Calculated properties

- m-hafnium oxide: BLYP (remark: doubtful: it includes the strain energy of another functional's geometry) E_f -3.76 eV per atom; vs lab value: formation enthalpy -1144.7 kJ/mol (monoclinic, 298 K)
- Fe2Pd3Ag3 (P4mm, no. 99): SevenNet-l3i5 (machine-learned potential) C44 49.86 GPa
- AlBiO4 (P3121): PBE calculated direct band gap 1.276 eV
- copper indium oxide (CuInO2) (P4mm, no. 99): r2SCAN E_f -0.84 eV per atom
- spinel CdCr2Se4 (Fd-3m): HSEsol calculated energy gap 1.26 eV; vs lab value: band gap 1.16 eV (20 K)
- AgInTe2 (P4/mmm): r2SCAN (remark: doubtful: it includes the strain energy of another functional's geometry) E_f -0.23 eV per atom; vs lab value: AgInTe2 (I-42d): formation enthalpy -123 kJ/mol, or -0.3187 eV/atom
- YCu4Al8 (I4/mmm, no. 139), under biaxial strain of +2% in the (100) plane: PBE (remark: doubtful) mean in-plane stress σ∥ (positive = tensile) 3.859 GPa
- SnCdO2 (P4mm), at 2 GPa: rev-vdW-DF2 volume per atom 17.9 Å³/atom
- Y2TaNbO8 (P2, no. 3): r2SCAN crystal density 6.542 g/cm3, mean NN distance 1.974 angstrom, cell length a 5.115 angstrom, unit cell dimension b 5.447 angstrom, unit cell dimension c 5.311 angstrom, lattice angle β of the conventional cell 96.14 deg
- zinc oxide (ZnO) (F-43m, no. 216), under biaxial strain of -1.5% in the (111) plane: rigid-ion Morse (force field) volume per atom 11.5 Å³/atom; vs lab value: unstrained ZnO (P63mc): volume 11.90 Å³/atom (293 K, diffraction)
- AgCuCoSn (F-43m, no. 216), external pressure of 5 GPa: PBE (remark: doubtful) net magnetic moment μ 0.13 Bohr magnetons per atom
- Cd3ZnSSe3 (Pm, no. 6), in the Mn3ZnSSe3 lattice: PBE calculated direct band gap 0.901 eV